First-principles data

Li$_{3}$TlF$_{6}$ (#146); DFT-HSE06; computed least direct gap 5.25 eV
DySb3Se6 (P21/m); r2SCAN+rVV10; shear modulus 15.3 GPa; Young's modulus 39.9 GPa
Na$_{5}$Li$_{2}$Te$_{2}$ (#129); DFT-r2SCAN; density 2.37 g/cm³; energy above competing phases 28 meV/atom; cohesive energy 2.21 eV/atom; states at Fermi level 0.19 per eV per atom
ZnMoO4 (C2/m); DFT-r2SCAN; volume 13.4 Å³ per atom [lab value: ZnMoO4 (P-1): volume = 14.27 Å³/atom (diffraction)]
CdSbAs (I212121); DFT-r2SCAN; net moment 0.00 μB per atom
2H-GaSb, gap: G0W0, wavelength: 365, period: 100, width: 30, height: 150; r2SCAN with the gap of G₀W₀@r2SCAN, with independent particles; film's refractive index n at 365 nm 4.55; film's extinction coefficient k at 365 nm 2.83
SiB$_{4}$O$_{8}$ (#5); DFT-r2SCAN; bulk modulus 151 GPa
As$_{2}$Te$_{3}$ (#14), temperature: 300, bands: hse06, carriers: holes, doping: 19; r2SCAN's bands fitted to HSE06's (without spin-orbit coupling); band gap of the bands used, in HSE06 0.96 eV
Zn3BeSi2O8 (C2); DFT-r2SCAN; shear modulus 56 GPa; Young's modulus 150 GPa
Tm$_{3}$YO$_{6}$ (#6); Boltzmann equation in r2SCAN; share of the lattice thermal conductivity that is tunnelling between modes at 300 K by the Boltzmann equation in r2SCAN 13.00 %; mean width of the phonons, as a share of their frequency, at 300 K by the Boltzmann equation in r2SCAN 3.00 %; mean lattice thermal conductivity in r2SCAN at 300 K 4.3 W/(m K)
InSbSiO6 (P312); DFT-HSE06; energy of formation -1.92 eV per atom
TiNbO$_{2}$ (#166); DFT-r2SCAN; bulk modulus 241 GPa
Pr$_{3}$Th$_{4}$N$_{7}$ (#146); DFT-r2SCAN; bulk modulus 164 GPa
ordered Hg$_{0.25}$Zn$_{0.75}$Sb$_{2}$ (#4), temperature: 600, bands: hse06, carriers: electrons, doping: 19; phonons at Γ and the response to a field (r2SCAN+rVV10); static permittivity, as AMSET was given it 15.0
Mg$_{2}$Ni$_{3}$O$_{6}$ (#5); r2SCAN+U (remark: the magnetic order is undecided); largest atomic moment 1.63 μB; magnetisation 0.00 T; lead of parallel spins over the best other order -30 meV per magnetic atom
Sc$_{2}$In$_{8}$O$_{11}$ (#87); DFT-HSE06; computed band gap 2.46 eV